Calculated properties

Within SevenNet-0 (machine-learned potential), ordered HgSe0.5Te0.5 [P3m1] (remark: without LO-TO splitting) is found to have a highest zone-center phonon of 144 cm⁻¹.
CoLaMnSi2 [I-4m2] was studied in SevenNet-0 (machine-learned potential) (remark: without LO-TO splitting), where its highest zone-center phonon equals 368 cm⁻¹.
CoNi4Pd5 [P-6m2] was studied in PET-OMat-S (machine-learned potential) (remark: without LO-TO splitting), where its highest zone-center phonon equals 246 cm⁻¹.
AsNbO4 [P-1] was studied in GGA-PBEsol (remark: without LO-TO splitting), where its highest zone-center phonon equals 904 cm⁻¹.
O3ScY [P3m1] was studied in LDA (remark: without LO-TO splitting), where its highest zone-center phonon equals 571 cm⁻¹.
CdZrCSe [P3m1] (+1% uniaxial strain along [0001]) was studied in GGA-PBE (remark: without LO-TO splitting), where its highest zone-center phonon equals 729 cm⁻¹.
Within GGA-PBEsol, Ga2LiPt [Fm-3m] (remark: without LO-TO splitting) is found to have a highest zone-center phonon of 369 cm⁻¹.
In the lab, unstrained GeTe (rhombohedral ferroelectric, R3m) shows a highest zone-centre phonon of 127 cm⁻¹ (Raman scattering). Within PET-MAD-S 1.6 (machine-learned potential), rhombohedral GeTe (uniaxial [0001] strain of +2.4%) (remark: without LO-TO splitting) is found to have a highest zone-center phonon of 154 cm⁻¹.
Within revPBE+D3(BJ), Ba2ISb [P4/mmm] (+1.6% isotropic strain within the (001) plane) (remark: without LO-TO splitting) is found to have a highest zone-center phonon of 119 cm⁻¹.
GeO8Si2Zr [I-4] was studied in GGA-PBEsol (remark: without LO-TO splitting), where its highest zone-center phonon equals 916 cm⁻¹.
Within LDA, BrCdCsI2 [Pmmm] (uniaxial [010] strain of +1.2%) (remark: without LO-TO splitting) is found to have a highest zone-center phonon of 154 cm⁻¹.
Within CHGNet 0.3.0 (machine-learned potential), RhSn [P63/mmc] (remark: without LO-TO splitting) is found to have a highest zone-center phonon of 138 cm⁻¹.